According to PBE, fluorite-type barium difluoride (under biaxial strain of -3% in the (110) plane, other dimensions fixed) (remark: without LO-TO splitting) has a highest Γ-point phonon frequency of 265 cm^-1. Experiment gives unstrained BaF2 (fluorite, Fm-3m) a highest zone-centre phonon of 240.9 cm⁻¹ (single crystal, 300 K, Raman spectroscopy).

According to MACE-MPA-0 (machine-learned potential), Ni2FeCr in P4mm (remark: without LO-TO splitting) has a highest Γ-point phonon frequency of 246 cm^-1.

At the PBE level, rutile (titanium(IV) oxide) (remark: without LO-TO splitting) shows a highest Γ-point phonon frequency of 771 cm^-1. In the lab, it shows a highest zone-centre phonon of 826 cm⁻¹ (rutile, Raman).

According to PBE+D3(BJ), GaAlP2 in R3m (on the lattice of GaAlAs2) (remark: without LO-TO splitting) has a highest Γ-point phonon frequency of 380 cm^-1.

At the LDA level, ScPbPCl2 in P-6m2 (remark: without LO-TO splitting) shows a highest Γ-point phonon frequency of 419 cm^-1.

At the PBE+D3(BJ) level, MoSTe in R3m (under biaxial strain of +3.6% in the (0001) plane, other dimensions fixed) (remark: without LO-TO splitting) shows a highest Γ-point phonon frequency of 395 cm^-1.

At the PET-OMat-S (machine-learned potential) level, PbZnCu2S4 in Pmn21 (remark: without LO-TO splitting) shows a highest Γ-point phonon frequency of 301 cm^-1.

According to GFN1-xTB (tight binding), GeSi3 in P-4m2 (remark: without LO-TO splitting) has a highest Γ-point phonon frequency of 436 cm^-1. In the lab, Si0.75Ge0.25 (diamond-type random alloy, Fd-3m) shows a highest zone-centre phonon of 502 cm⁻¹ (film, 300 K, Raman scattering).

According to GFN1-xTB (tight binding), lonsdaleite germanium (+0.8% axial strain in the [11-20] direction) (remark: without LO-TO splitting) has a highest Γ-point phonon frequency of 230 cm^-1. As measured, unstrained Ge (4-layer polytype, P63/mmc) has a highest zone-centre phonon of 299 cm⁻¹ (powder, Raman).

At the PBEsol level, GeSiO4 in Cmmm (remark: without LO-TO splitting) shows a highest Γ-point phonon frequency of 879 cm^-1.

According to MACE-MPA-0 (machine-learned potential), HgAu2GeS4 in I-42m (remark: without LO-TO splitting) has a highest Γ-point phonon frequency of 294 cm^-1.

According to r2SCAN, TlAsS2 in R-3m (remark: without LO-TO splitting) has a highest Γ-point phonon frequency of 265 cm^-1.

At the PBEsol level, YP in Fm-3m (on the lattice of ErP) (remark: without LO-TO splitting) shows a highest Γ-point phonon frequency of 275 cm^-1.

According to MACE-MPA-0 (machine-learned potential), ZnPb6Se7 in R-3m (remark: without LO-TO splitting) has a highest Γ-point phonon frequency of 175 cm^-1.

At the GFN1-xTB (tight binding) level, Pb3PtSe2Te2 in Pm (remark: doubtful: it relaxed to a cell whose proportions differ from the given one's by over 8%; without LO-TO splitting) shows a highest Γ-point phonon frequency of 244 cm^-1.

At the SevenNet-l3i5 (machine-learned potential) level, CdInAlO4 in R3m (remark: without LO-TO splitting) shows a highest Γ-point phonon frequency of 653 cm^-1.

According to PET-OMat-S (machine-learned potential), Mg2Cd3S4Se in R3m (remark: without LO-TO splitting) has a highest Γ-point phonon frequency of 351 cm^-1.

According to r2SCAN, rock-salt caesium chloride (P = 2 GPa) (remark: without LO-TO splitting) has a highest Γ-point phonon frequency of 129 cm^-1. When CsCl (Pm-3m) is measured, the highest zone-centre phonon is 101 cm⁻¹ (film, far-infrared transmission).

At the PET-OMat-S (machine-learned potential) level, Mn5HfO6 in P-6 (remark: not the ground state; without LO-TO splitting) shows a highest Γ-point phonon frequency of 550 cm^-1.

At the PET-OMAD-S (machine-learned potential) level, alpha-germanium(II) telluride in R3m (+0.75% isotropic strain within the (0001) plane) (remark: without LO-TO splitting) shows a highest Γ-point phonon frequency of 103 cm^-1. In experiments on unstrained GeTe (rhombohedral, R3m), the highest zone-centre phonon is 122 cm⁻¹ (A1 mode, Raman).

At the PET-MAD-S 1.6 (machine-learned potential) level, B2 GaNi in Pm-3m (remark: without LO-TO splitting) shows a highest Γ-point phonon frequency of 213 cm^-1.

At the EAM (force field) level, Al2NiCo in P4/mmm (P = 3 GPa) (remark: without LO-TO splitting) shows a highest Γ-point phonon frequency of 374 cm^-1.

At the PET-OMat-S (machine-learned potential) level, InAuLi4Ge2 in R-3m (remark: without LO-TO splitting) shows a highest Γ-point phonon frequency of 347 cm^-1.

According to PBE, a two-dimensional (2D) nanosheet of GeSSe (constrained to the SnSSe lattice) (remark: without LO-TO splitting) has a highest Γ-point phonon frequency of 308 cm^-1.